Within SCAN, LaTaN₂O [Fmmm] (remark: doubtful: it includes the strain energy of another functional's geometry) is found to have a formation enthalpy of -2.2 eV per atom.
strontium stannate [Pm3̄m] (in the unit cell of SrTiO₃) was studied in LDA, where its Poisson's ratio νH in the Hill approximation equals 0.297, its longitudinal acoustic velocity (polycrystalline average) equals 8.234 km s⁻¹, its transverse sound velocity vt of the polycrystalline aggregate equals 4.427 km s⁻¹ and its Debye temperature from elastic constants equals 652.4 K.
ordered Mg₀.₅Zn₀.₅O [P3m1] (+2% equibiaxial strain in (0001)) was studied in PET-MAD-S 1.6 (machine-learned potential), where its energy difference ΔE with respect to the unstrained lattice equals 5.590 meV atom⁻¹ and its average in-plane stress (σxx + σyy)/2 (tensile > 0) equals 3.563 GPa.
ordered Hf₀.₅Zr₀.₅O₂ [P4/mmm] was studied in HSE06@PBE, where its calculated Eg equals 5.2 eV.
Within MACE-MPA-0 (machine-learned potential), SrZn₂Sb₂ [P3̄m1] (1 GPa) is found to have an atomic volume of 27 Å³ per atom. Experiment gives SrZn2Sb2 (P-3m1) at ambient pressure a volume of 27.06 Å³/atom (diffraction).
Sr₂ZrPbO₆ [P4/mmm] was studied in GGA-PBEsol, where its average electron effective mass equals 0.23 m0.
CoNi [Pm-3m] was studied in GGA-PBEsol, where its ρ_calc equals 9.278 g/cm3, its mean nearest-neighbour distance equals 2.391 Å, its lattice parameter a equals 2.761 Å and its shortest Ni–X distance (X any atom) equals 2.391 Å.
NaYF4 [R-3m] was studied in GGA-PBE, where its atomic volume equals 15 Å³ per atom.
Y2Bi2PCl [P3m1] was studied in PET-OMat-S (machine-learned potential) (remark: doubtful: it includes the strain energy of another functional's geometry), where its formation enthalpy equals -0.8 eV per atom.
Within MACE-MPA-0+D3(BJ) (machine-learned potential), Ga2NAs [P3m1] (+1.2% biaxial strain in the (0001) plane) is found to have an atomic volume of 17 Å³ per atom.
Within GGA-PBEsol, In2BN3 [P63mc] is found to have an average electron effective mass of 0.08 m0.
ordered GaSb₀.₂₅As₀.₇₅ [P4̄3m] was studied in GGA-PBE (remark: doubtful), where its Hill shear modulus equals 24.13 GPa, its Hill Young's modulus EH equals 63.46 GPa, its C11 equals 84.30 GPa, its C12 equals 43.51 GPa, its C44 equals 27.01 GPa and its Poisson's ratio νH in the Hill approximation equals 0.315.